{"formula": "Zn2Si2SbAs3", "sg": "C2", "xc": "HSE06", "calculated least direct gap [eV]": 1.38}
{"formula": "BeI2", "sg": "Ibam", "xc": "HSE06+D3", "calculated least direct gap [eV]": 4.76, "density [g/cm³]": 4.55, "energy above competing phases [meV/atom]": 16, "measured": "density = 4.325 g/cm³ (orthorhombic, 298 K)"}
{"formula": "TaV2O4F2", "sg": "P42/mnm", "xc": "HSE06", "calculated least direct gap [eV]": 0.50}
{"formula": "polar orthorhombic ZrO2", "xc": "HSE06", "calculated least direct gap [eV]": 5.64, "measured": "ZrO2 (monoclinic, P21/c): smallest direct gap = 5.3 eV (electron energy loss spectroscopy)"}
{"formula": "BaMgTe2O7", "sg": "Ama2", "xc": "HSE06", "calculated least direct gap [eV]": 3.89}
{"formula": "Al4GeSiTe2", "sg": "I-4", "xc": "HSE06", "calculated least direct gap [eV]": 1.59}
{"formula": "Ga4Sb3As", "sg": "I-42m", "xc": "HSE06", "calculated least direct gap [eV]": 0.88, "measured": "GaAs0.25Sb0.75 (alloy, F-43m): band gap = 0.68 eV (polycrystal, 300 K, optical)"}
{"formula": "Cs2NiO4", "sg": "Pnma", "xc": "r2SCAN+U", "calculated least direct gap [eV]": 1.26}
{"formula": "La2CuAlO6", "sg": "R-3", "xc": "r2SCANh", "calculated least direct gap [eV]": 2.23, "density [g/cm³]": 6.89, "energy above competing phases [meV/atom]": 40}
{"formula": "cristobalite-type BPO4", "xc": "HSE06", "calculated least direct gap [eV]": 9.63, "density [g/cm³]": 2.73, "energy above competing phases [meV/atom]": -195, "measured": "density = 2.81 g/cm³"}
{"formula": "HfMoTe2S2", "sg": "P3m1", "xc": "HSE06", "calculated least direct gap [eV]": 0.90}
{"formula": "Rb2ThSe3", "sg": "C2/m", "xc": "HSE06", "calculated least direct gap [eV]": 3.49, "calculated band gap with spin-orbit coupling [eV]": 3.37}
{"formula": "Tl4Si2Te5Se", "sg": "P-1", "xc": "HSE06", "calculated least direct gap [eV]": 1.05}
{"formula": "Rb12Th6Se19", "sg": "P1", "xc": "HSE06", "calculated least direct gap [eV]": 2.95, "calculated band gap with spin-orbit coupling [eV]": 2.88}
{"formula": "calcite-type AlBO3", "xc": "PBE0", "calculated least direct gap [eV]": 8.87, "density [g/cm³]": 3.61, "energy above competing phases [meV/atom]": 24}
{"formula": "Rb2CdGeS4", "sg": "Pca21", "xc": "HSE06", "calculated least direct gap [eV]": 3.35}
{"formula": "Sr2CrVO6", "sg": "Fm-3m", "xc": "r2SCAN+U", "calculated least direct gap [eV]": 1.16}
{"formula": "Ca2H2Te", "sg": "I4/mmm", "xc": "HSE06", "calculated least direct gap [eV]": 2.56}
{"formula": "DyAgSe2", "sg": "I41md", "xc": "HSE06", "remark": "4f levels left out", "calculated least direct gap [eV]": 2.68, "calculated band gap with spin-orbit coupling [eV]": 1.43}
{"formula": "Ba3InP3", "sg": "Cmce", "xc": "HSE06", "calculated least direct gap [eV]": 1.30}
{"formula": "CoV2Se4", "sg": "C2/m", "xc": "HSE06", "calculated least direct gap [eV]": 1.27}
{"formula": "KV4O10F", "sg": "Cmc21", "xc": "HSE06", "calculated least direct gap [eV]": 3.02}
{"formula": "SiAs12O20", "sg": "I-4", "xc": "HSEsol", "calculated least direct gap [eV]": 4.79, "density [g/cm³]": 3.58, "energy above competing phases [meV/atom]": 35}
{"formula": "Li2ZrN2", "sg": "P-3m1", "xc": "HSE06", "calculated least direct gap [eV]": 3.54}
{"formula": "GaGe4As", "sg": "P3m1", "xc": "HSE06", "calculated least direct gap [eV]": 0.90}
{"formula": "AgBiS2", "sg": "C2/c", "xc": "HSE06", "calculated least direct gap [eV]": 0.71, "calculated band gap with spin-orbit coupling [eV]": 0.20, "measured": "AgBiS2 (cubic distorted rocksalt, Fm-3m): optical gap = 0.9 eV (bulk)"}
{"formula": "PoO2", "sg": "Pbca", "xc": "HSE06+D3", "calculated least direct gap [eV]": 3.54, "calculated band gap with spin-orbit coupling [eV]": 2.74, "density [g/cm³]": 9.40, "energy above competing phases [meV/atom]": 30, "measured": "PoO2 (Fm-3m): density = 8.96 g/cm³"}
{"formula": "beta-As2Te3", "sg": "R-3m", "xc": "HSE06", "calculated least direct gap [eV]": 0.41, "measured": "As2Te3 (monoclinic, C2/m): band gap = 1.0 eV (0 K)"}
{"formula": "Y2Se3", "sg": "R-3c", "xc": "r2SCAN+rVV10", "calculated least direct gap [eV]": 2.57}
{"formula": "ZnSi3P2", "sg": "Cmc21", "xc": "HSEsol", "calculated least direct gap [eV]": 1.30, "density [g/cm³]": 3.07, "energy above competing phases [meV/atom]": 182}
{"formula": "Bi3S4Br", "sg": "C2/m", "xc": "r2SCAN", "calculated least direct gap [eV]": 1.62}
{"formula": "Sc3InTe6", "sg": "R3", "xc": "HSE06", "calculated least direct gap [eV]": 1.41}